Computed values

Within HISS, face-centered cubic Ar is found to have a computed lowest direct band-gap energy E_dir of 11.06 eV. When it is measured, the band gap is 14.2 eV (exciton series limit in absorption and reflection).
Within LDA, SiSe (space group Fm-3m) is found to have a mean atomic volume of 19.2 Å3/atom.
Within SevenNet-l3i5 (machine-learned potential), HfTi2V2N5 (space group R3m) is found to have a mean atomic volume of 9.6 Å3/atom.
Within rVV10, Ti2ZrMoS8 (space group P2/m) (on the lattice of Ti2ZrMoSe8) is found to have a net magnetic moment μ of 0.16 Bohr magnetons per atom.
Pb2CdSn3S6 (space group C2/m) (-1% uniaxial strain along [100]) was studied in PET-OMAD-S (machine-learned potential), where its mean atomic volume equals 23.7 Å3/atom.
Within HSE06, Hf2Zr4FeSn2 (space group Amm2) is found to have a ΔE_f of -0.26 eV/atom.
LaSc3Se6 (space group Imm2) was studied in r2SCAN, where its mean atomic volume equals 25.8 Å3/atom.
Within r2SCAN, Nb5MnAu4 (space group P4/mmm) is found to have a density ρ of 12.90 g cm⁻³, a ⟨d_NN⟩ of 2.804 Å, a cell parameter a of 2.893 Å, a cell parameter along the c axis of 20.11 Å and a mean distance between the gold site and the 12 closest atoms of 2.925 Å.
Ca2HfGeO6 (space group I4/m) was studied in MS2, where its mean atomic volume equals 11.5 Å3/atom.
Within r2SCAN, Ta2Ir (space group I4/mmm) is found to have a cell parameter a of 2.889 Å, a cell parameter along the c axis of 12.11 Å, a density ρ of 18.21 g cm⁻³, a ⟨d_NN⟩ of 2.786 Å, a shortest Ir–X distance (X in the first shell) of 2.786 Å and a maximum first-shell Ir–neighbour separation r_max of 2.889 Å.
Within mBEEF, RaMoF6 (space group R-3m) (+1% biaxial strain in the (11-20) plane) is found to have a highest spin magnetic moment among all atomic sites of 1.737 μ_B.
Within PBEsol+D3, Ag2AlGaSe4 (space group I-4) (remark: doubtful: it includes the strain energy of another functional's geometry) is found to have a ΔE_f of -0.47 eV/atom.
Ta5W4 (space group I4/mmm) was studied in PET-OMat-S (machine-learned potential) (remark: without LO-TO splitting), where its highest Γ-point phonon frequency equals 180 cm-1.
Within PBEsol, TaNbN2 (space group P-3m1) (+0.75% biaxial strain in the (11-20) plane) is found to have a density of electronic states g(E) within roughly 0.2 eV on either side of the Fermi level of 0.263 states/eV per atom, a strain-induced change in total energy of 2.155 meV atom⁻¹ and an average in-plane stress (tensile positive) of 4.884 GPa.
K2SrMnV2O8 (space group P-3m1) was studied in PET-OMat-S (machine-learned potential), where its compression modulus equals 62 GPa.
Mg3Pb3Se5Te (space group P3m1) was studied in PBEsol (remark: doubtful), where its average high-frequency dielectric constant equals 7.437 and its long-wavelength refractive index n_∞ averaged over polarisation directions equals 2.727.